Ca₄Cd₂SbAsBi₂ [Cm, No. 8], in the unit cell of Ca₄Zn₂SbAsBi₂ | PET-MAD-S 1.6 (machine-learned potential) (remark: without LO-TO splitting) | maximum zone-center phonon frequency (no LO-TO splitting) 251 cm⁻¹
AgCu₃ [Pmmm, No. 47] | DFT-r2SCAN (remark: doubtful) | avg. Fermi velocity vF 9.822 10⁵ m/s
magnesium fluorosilicate [R3̄, No. 148] | AM05 | elastic stiffness constant C12 -47.75 GPa
Ti₄TaCo₃ [P4/mmm, No. 123], +1.6% uniaxial strain parallel to [110] | DFT-PBEsol | density of states within about 0.2 eV of the Fermi energy 1.004 states/eV per atom | E_strained − E_unstrained 1.415 meV/atom | uniaxial stress (+ tensile, − compressive) 2.229 GPa
ZnScGaSe3Te [P1] | LAK (remark: doubtful: it includes the strain energy of another functional's geometry) | formation energy from the elements -0.97 eV per atom
Tl₂MnSnTe₄ [I4̄2m, No. 121] | DFT-HSE06 | calculated energy gap 1.10 eV
epsilon-indium monoselenide, +0.8% uniaxial strain parallel to [0001] | HSE06+D3 | a 4.027 Å | c 17.25 Å | mass density 5.314 g/cc | mean nearest-neighbour distance 2.640 Å | distance from selenium to the closest atom in its first coordination shell 2.640 Å | longest Se–X distance (X = first-shell neighbor) 2.640 Å; vs observed: unstrained InSe (P-6m2): a = 4.005, c = 16.64 Å (X-ray diffraction); unstrained InSe (phase not stated): density = 5.55 g/cm³
CaZrGeO₅ [P1̄, No. 2] | DFT (LDA) | volume 12.8 Å³/atom
half-Heusler ScPdBi | DFT (LDA) | calculated minimum direct energy gap 0.623 eV
Sr2Ca4GeO8 [I4/mmm] | DFT-PBEsol | low-frequency dielectric constant 17.0
Ca4AsP11 [P1], -2% biaxial strain in the (100) plane | GW (G0W0 from PBE) | calculated minimum direct energy gap 1.954 eV
Y2HfInN [P4/mmm] | rev-vdW-DF2 | density of states within about 0.2 eV of the Fermi energy 0.710 states/eV per atom
Al₂Se₅ [I4/m, No. 87], -1% equibiaxial strain in (001) | DFT-r2SCAN | lowest zone-center optical phonon frequency (negative if imaginary) 97.83 cm⁻¹ | relative permittivity εr (electronic contribution, averaged over directions) 8.373 | zero-frequency electronic refractive index (directional average) 2.893 | birefringence (ne − no) -0.739
AlB2-type yttrium diboride | TM | formation energy from the elements -0.64 eV per atom
CuGaSn₂O₆ [R3, No. 146] | HSEsol+SOC (remark: doubtful) | calculated energy gap 0.58 eV
wolframite-type nickel molybdate, -1% equibiaxial strain in (010) | DFT-PBEsol (remark: not the ground state) | volume 10.1 Å³/atom